First-principles data

At the optPBE-vdW level, tin replacing arsenic (site 2 of 2) in In7As4Sb3 [R3] (on 1 of 8 sublattice sites) shows a computed gap between the highest occupied and lowest unoccupied levels of 0.000 eV.

At the DFT (LDA) level, Sc2Sb2Se3Te3 [Cm] shows an average electron effective mass of 0.36 m0.

At the PET-OMat-S (machine-learned potential) level, aluminum replacing silicon in Mg2SnSiN4 [I-4] (-1.5% biaxial strain in the (001) plane, 1/4 doping) shows a ΔE_sub of 1.7 eV.

According to hybrid DFT (HSE06), ScAgSe2 [P-3m1] has a computed minimum direct energy gap of 2.272 eV.

According to DFT-PBEsol, the (1 1 0) facet of MgPd5Al4 [P4/mmm] (thickness t = 4.3 Å) has a surface formation energy of 1.4 J/m².

At the HSE03+SOC level, the (10-10) facet of KRhTe2 [P-3m1] (thickness t = 17.7 Å) shows a computed band gap of 0.4 eV.

At the hybrid DFT (HSE06) level, the (10-10) surface of Rh2Al3 [P-3m1] (10.8 Å film) (remark: doubtful) shows a DOS within ~0.2 eV of EF of 0.360 states/eV per atom.

At the HLE16 level, the (11-20) facet of B2PSb [R3m] (thickness t = 10.4 Å) shows a computed band gap of 0.6 eV.

At the mBEEF level, lanthanum replacing barium (site 1 of 2) in 6H-barium ruthenium trioxide (on 1 of 6 sublattice sites) (remark: doubtful: it includes the strain energy of another functional's geometry) shows a ΔE_sub of -1.6 eV.

At the DFT (r2SCAN) level, the (1 0 0) facet of LaBiO3 [Pnma] (thickness t = 12.9 Å) shows a conduction band minimum below the vacuum level of 2.7 eV.

At the r²SCAN+rVV10 level, aluminum replacing silicon (next to 10 Ni) in CoNi7Si2Ge2 [Pm] (on 1 of 4 sublattice sites) shows a ΔE_sub of 0.1 eV.

At the SevenNet-0 (machine-learned potential) level, RhAuIn4 [P4/mmm] shows a c44 of 14.78 GPa, a Poisson's ratio (Hill) of 0.397, a polycrystalline P-wave velocity of 3.179 km s⁻¹, a transverse wave speed cT in a polycrystalline solid of 1.313 km s⁻¹ and an elastic-constant Debye temperature TD of 154.7 K.

According to hybrid DFT (HSE06), In substituting for Sn (site 1 of 3) in Ir5Sn7 [I4mm] (1 in 21) has a ΔE_sub of 0.4 eV.

According to hybrid DFT (HSE06), Ba2MnNiAs2N [P1] (remark: doubtful) has a computed band gap of 0.0 eV.

At the DFT (r2SCAN) level, CrMn2Si [P4/mmm] shows a compression modulus of 282 GPa.

According to MACE-MPA-0 (machine-learned potential), La4HfTi2O12 [R-3] has a c44 of 46.32 GPa, a highest Γ-point phonon frequency of the simulation cell of 725.5 1/cm, an excess enthalpy over a mechanical mixture of R-3 La4Ti3O12 and R-3 La4Hf3O12 of 12.68 meV/atom, a Poisson's ratio (Hill) of 0.331, a polycrystalline P-wave velocity of 5.828 km s⁻¹ and a transverse wave speed cT in a polycrystalline solid of 2.929 km s⁻¹.

According to DFT-PBEsol, Y5IrZn4 [P4/mmm] has a ΔHf of -0.5 eV per atom.

At the hybrid DFT (HSE06) level, hexagonal FeGe [P6/mmm] shows a DOS within ~0.2 eV of EF of 0.320 states/eV per atom, a spin polarization P close to the Fermi level of 7.08 % and a highest spin moment of any atom of 2.623 μ_B. In experiments on it, the ordered moment is 1.5 μB (B35-type hexagonal kagome (CoSn type), single crystal, for Fe, neutron scattering).

According to DFT-PBEsol, silver tetrathioarsenate (Ag3AsS4) [I-42m] has a c33 of 76.17 GPa, a c44 of 18.07 GPa, a Poisson's ratio (Hill) of 0.398, a polycrystalline P-wave velocity of 4.096 km s⁻¹, a transverse wave speed cT in a polycrystalline solid of 1.688 km s⁻¹ and an elastic-constant Debye temperature TD of 203.4 K.

At the DFT-PBEsol level, CsKZnSn [P21/m] shows a lattice constant a of 6.495 Å, a b of 6.405 Å and a lattice parameter c of 7.679 Å.

At the DFT-PBEsol level, a neutral vacant zinc site (site 2 of 3) in Mg2Zn3S2Te3 [Cm] (30-atom supercell, elemental reference states) shows a formation enthalpy of 2.3 eV.

At the hybrid DFT (HSE06) level, a neutral Mo vacancy (site 1 of 3) in Mo7RuN8 [P3m1] (32-atom cell) shows a DOS within ~0.4 eV of EF of 0.268 states/eV per atom.

At the DFT (r2SCAN) level, F substituting for O (4-fold site) in ScHf2NbO8 [C2] (1 in 16) shows a M_tot per cell of 1 μ_B.

At the optB88-vdW level, TiPd9Te2 [P4/mmm] shows a DOS within ~0.4 eV of EF of 0.767 states/eV per atom.

According to hybrid DFT (HSE06), the (1 0 0) facet of Ga5As4Sb [I-4m2] (thickness t = 8.1 Å) has a computed minimum direct energy gap of 1.401 eV.

At the BEEF-vdW level, ruthenium replacing bismuth (next to 3 S) in Bi3Te2S [P-3m1] (on 1 of 18 sublattice sites) shows a computed gap between the highest occupied and lowest unoccupied levels of 0.000 eV.

According to DFT (r2SCAN), Hf4FeZn [P4/mmm] (remark: doubtful: a missing or small moment may come from starting with too little spin, or none) has a c33 of 175.0 GPa and a c44 of 77.85 GPa.

At the r²SCAN+rVV10 level, the (11-20) facet of ZrNbAlC [P-6m2] (thickness t = 6.3 Å) shows a surface formation energy of 2.5 J/m².

At the DFT-PBEsol level, a neutral B interstitial in FeCoPt2 [I4/mmm] (32-atom cell) shows a DOS within ~0.4 eV of EF of 0.878 states/eV per atom, a spin polarization P close to the Fermi level of -43.73 %, a M_tot per cell of 42.07 μ_B and a highest spin moment of any atom of 2.992 μ_B.

According to PET-OMat-S (machine-learned potential), CsTlZn2Sb2 [P-3m1] (remark: without LO-TO splitting) has a highest Γ-point phonon frequency of 182 1/cm.

At the hybrid DFT (HSE06) level, a (11-20) film of nickel(III) fluoride (NiF3) (approximately 10 Å thick) shows a valence band maximum below the vacuum level of 10.2 eV.

At the HSEsol level, Ga3Al4As7 [Cm] shows a computed largest eigenvalue gap in the neighborhood of the Fermi level of 1.975 eV and a computed gap between the highest occupied and lowest unoccupied levels of 1.975 eV.